compound, space group, system, method, remark, volume [Å³/atom], lab value
Nb2O10PV, Pm, -, DFT-r2SCAN, -, 14, -
GeSiTi, C2/c, -, PET-OMat-S (machine-learned potential), -, 15, -
Ba2PSbSe6, Fm-3m, -, DFT (LDA), -, 26, -
NiPt intermetallic, Pm-3m, pressurized to 1.5 GPa, PET-OMat-S (machine-learned potential), -, 13, -
Sr3Hf2ZrO9, P4/mmm, -, MACE-MPA-0 (machine-learned potential), -, 14, -
Mg3H4O5, P-3m1, -, rev-vdW-DF2, -, 8, -
zirconium niobium nitride (Zr2NbN3), I4/mmm, +1.5% [001] uniaxial strain, DFT-PBE, -, 12, -
rock-salt zinc oxide, Fm-3m, +1% (001) biaxial strain, r²SCAN+D3(BJ)-ATM, -, 10, "unstrained ZnO (P63mc): volume = 11.90 Å³/atom (293 K, diffraction)"
NiSi2, Fm-3m, +1.2% uniaxial strain along [001], DFT-PBE, -, 13, unstrained NiSi2 (Fm-3m): volume = 13.17 Å³/atom (diffraction)
NbMnCoAl intermetallic, F-43m, -1.5% (001) biaxial strain, DFT (LDA), -, 12, -
cubic GeO3Ti, -, -, DFT-r2SCAN, -, 11, -
cubic molybdenum monocarbide, -, pressurized to 10 GPa, DFT-PBE, -, 10, -
B4N3P, Pmm2, -, DFT-PBEsol, -, 7, -
Au3Ag2Cu2Al2 intermetallic, P3m1, -, DFT-PBEsol, -, 15, -
manganese cobalt arsenide (MnCoAs4), P2/m, +1% (001) biaxial strain, DFT-PBEsol, -, 15, -
CoAg2Cu intermetallic, P-6m2, -, EAM (force field), -, 15, -
In2NSb, P-4m2, -, DFT (LDA), -, 23, -
Bi2O8SbTa, Cm, -0.75% (010) biaxial strain, DFT-PBEsol, -, 13, -
vanadium molybdenum nitride (VMoN2), P-3m1, -, DFT-PBE, -, 9, -
InZnSiN3, Cc, -, DFT-r2SCAN, -, 12, -
GePd3Pt3Si2, Amm2, +1.2% (001) biaxial strain, PET-OMat-S (machine-learned potential), -, 15, -
ordered InAs0.75Sb0.25, Amm2, -, PET-OMat-S (machine-learned potential), -, 31, -
CaAg intermetallic, Cmcm, -, PET-MAD-S 1.6 (machine-learned potential), -, 27, volume = 27.05 Å³/atom (diffraction)
ordered Ba0.5Sr0.5Hf0.5Zr0.5O3, F-43m, -, SevenNet-l3i5 (machine-learned potential), -, 15, -
titanium aluminum oxide (TiAlO3), R3c, +1% [1-100] uniaxial strain, DFT-PBEsol, -, 10, -
ordered W0.5Mo0.5SSe, P-6m2, -, rev-vdW-DF2, -, 19, -
InGaO3, Cm, +1% uniaxial strain along [001], DFT-PBEsol, -, 12, unstrained InGaO3 (P63/mmc): volume = 11.42 Å³/atom (diffraction)
magnesium zinc oxide (Mg5ZnO6), Amm2, -, DFT-r2SCAN, -, 11, -
FeMn3Zn4 intermetallic, P4/mmm, -, DFT-PBEsol, -, 13, -
lanthanum scandium indium nitride (LaScInN3), Imm2, -, PET-OMAD-S (machine-learned potential), doubtful: it relaxed to a cell whose proportions differ from the given one's by over 8%, 15, -
RuIrCuAl intermetallic, P4mm, -, RPBE, -, 14, -
platinum palladium silicide (Pt3PdSi4), Pm, +1.2% (100) biaxial strain, DFT-PBE, -, 16, -